First-principles data

| crystal | symmetry | case | functional | remark | result | observed |
|---|---|---|---|---|---|---|
| ZnBeSi2As4 | C2 | - | DFT (r2SCAN) | - | calculated band gap 1.34 eV | - |
| MoHfSi4 | P4/mmm | (1 1 0) facet, t_film = 9.1 Å | mBEEF | doubtful: it includes the strain energy of another functional's geometry | surface energy 1.82 J/m2 | - |
| Rh8ZrSb2 | Immm | (0 0 1) facet, t_film = 12.1 Å | SG4 | doubtful: it includes the strain energy of another functional's geometry | surface energy 2.06 J/m2 | - |
| ZnZrHfMg | P4mm | (1 1 0) facet, t_film = 10.9 Å | DFT-PBEsol | - | density of states within about 0.2 eV of the Fermi level 0.970 states/eV per atom | - |
| Pt9HfSc2 | P4/mmm | neutral Hf_Sc, 24-atom supercell, referenced to the pure elements | SCAN | doubtful: it includes the strain energy of another functional's geometry | formation energy -0.30 eV | - |
| Ga12ZrSc3 | P4/mmm | neutral V_Ga (site 2 of 5), 32-atom supercell, referenced to the pure elements | SOGGA | doubtful: it includes the strain energy of another functional's geometry | formation energy 1.12 eV | - |
| WTi | R3 | vanadium incorporated on the Ti sublattice (12-fold site), 1 of 16 replaced | hybrid DFT (HSE06) | - | density of states within about 0.4 eV of the Fermi level 0.625 states/eV per atom | - |
| AlZnCa4 | P4/mmm | - | MACE-MPA-0 (machine-learned potential) | without LO-TO splitting | highest zone-center phonon 198 cm-1 | - |
| Sr2GeTe4 | Ama2 | neutral V_Ge, 28-atom supercell, referenced to the pure elements | DFT (r2SCAN) | - | formation energy 2.08 eV | - |
| Al3FeLa3Si2 | P-62m | (10-10) facet, t_film = 18.3 Å | hybrid DFT (HSE06) | doubtful: it includes the strain energy of another functional's geometry | surface energy 1.07 J/m2 | - |
| NaReF6 | Fm-3m | - | DFT-PBEsol | - | density of states within about 0.2 eV of the Fermi level 0.968 states/eV per atom; spin polarisation near the Fermi level 100 %; shear modulus (Hill average) 8.37 GPa; Young's modulus (Hill average) 22.22 GPa; elastic constant C11 52.22 GPa; elastic constant C12 6.14 GPa | - |
| Co3Cr | I4/mmm | - | SevenNet-0 (machine-learned potential) | - | elastic constant C44 95.56 GPa; Poisson's ratio (Hill average) 0.362; longitudinal speed of sound in a polycrystal 5.280 km/s; transverse speed of sound in a polycrystal 2.455 km/s; elastic Debye temperature 373.3 K | - |
| CuLaSrSe3 | P2_1/m | (0 1 0) facet, t_film = 4.1 Å | HISS+SOC | - | electron affinity 2.75 eV | - |
| Ni3O4 | Cmmm | neutral V_Ni (site 2 of 2), 28-site supercell, μ_O at the O-rich limit | DFT-PBEsol | doubtful: the cells may be in different spin or electronic states, so their differences needn't come from the stated change | formation energy -2.47 eV | - |
| manganese gallate | C2/m | (0 1 0) facet, t_film = 4.5 Å | HISS | not the ground state | magnetic moment 0.71 μB/atom | - |
| CaPdCuZn | R3m | Sr substituting for Ca, 1 in 8 | hybrid DFT (HSE06) | - | substitution energy 0.08 eV | - |
| PtTa | Pmma | Zn_Pt, 1 of 16 replaced | DFT-PBEsol | - | density of states within about 0.4 eV of the Fermi level 0.734 states/eV per atom | - |
| PtZr6Sb2 | P31m | In_Sb, 1 of 12 replaced | hybrid DFT (HSE06) | - | substitution energy 1.69 eV | - |
| In5YCa4 | P4/mmm | (1 1 0) facet, t_film = 8.0 Å | DFT (r2SCAN) | - | mean distance to the nearest neighbour 3.269 Å; shortest distance between two atoms 3.200 Å | - |
| Ag11Sr3 | C2/m | Ca_Sr (16-fold site), 1 of 6 replaced | DFT-PBEsol | - | substitution energy 0.00 eV | - |
| Hf4S3Se3Te2 | Cm | - | DFT (LDA) | doubtful | density of states within about 0.4 eV of the Fermi level 0.188 states/eV per atom | - |
| Zr5Si3 | Fmmm | Al_Si (9-fold site), 1 of 12 replaced | DFT (r2SCAN) | - | lattice constant a 9.947 Å; lattice constant b 9.935 Å; lattice constant c 12.45 Å; mean distance from the doped site to its 9 nearest neighbours 2.781 Å; change in volume per atom 0.619 % | - |
| AgRhLa2Mg4 | Amm2 | Ca_La (13-fold site), 1 of 8 replaced | DFT (r2SCAN) | - | density of states within about 0.4 eV of the Fermi level 0.566 states/eV per atom | - |
| Li3SbNi2O6 | C2/m | - | DFT (r2SCAN) | - | largest spin moment on one atom 1.660 μB | ordered moment = 1.62 μB (for Ni, at a low temperature, by neutron diffraction, on a powder) |